[PBEsol] GaSb (remark: doubtful: the gap is so narrow that the bands may be crossed or inverted): computed band gap = 0.1 eV; vs measured: band gap 0.73 eV (zinc blende, 300 K, direct)
[r²SCAN] AsIn6P4Sb [C222]: computed band gap = 0.5 eV
[RPBE] GeNi2Pt2Si3 [Pm]: computed band gap = 0.0 eV
[PBE] Cu5Al [C2/m], (100) surface, 19.0 Å film: computed band gap = 0.0 eV
[LDA] pyrite FeS2 [Pa-3], (001) surface, 10.6 Å film (remark: doubtful): computed band gap = 0.6 eV
[LDA] ordered Sn0.5Ge0.5Te [C2/m] (remark: doubtful: the gap is so narrow that the bands may be crossed or inverted): computed band gap = 0.1 eV
[PBE] sellaite (F2Mg), (1 0 0) face, thickness t = 4.7 Å: computed band gap = 6.4 eV; vs measured: bulk F2Mg (P42/mnm): band gap 12.4 eV (reflectance)
[optB88-vdW] Ge3S5Se [C2]: computed band gap = 1.9 eV
[AM05] BCo [Pnma]: computed band gap = 0.0 eV; vs measured: band gap 0 eV (a metal, no gap)
[HSE06@PBE] InAl3As4 [Cm]: computed band gap = 2.0 eV
[PBE] AuPb2Sn2 [Aea2], (1 0 0) face, thickness t = 13.9 Å: computed band gap = 0.0 eV
[HSE06] Ga3P3H2 [R3m], sheet, 2 layers: computed band gap = 1.3 eV
[WC] TiPdSi [F-43m], (110) surface, 6.2 Å film: computed band gap = 0.0 eV
[PBE] La2S3Y [Immm]: computed band gap = 0.0 eV
[PBE+D3(BJ)] BrPZn2 [R3m], sheet, number of layers: 2 (remark: doubtful: the gap is so narrow that the bands may be crossed or inverted): computed band gap = 0.1 eV
[HSE06] SnGeS4 [I-4]: computed band gap = 3.1 eV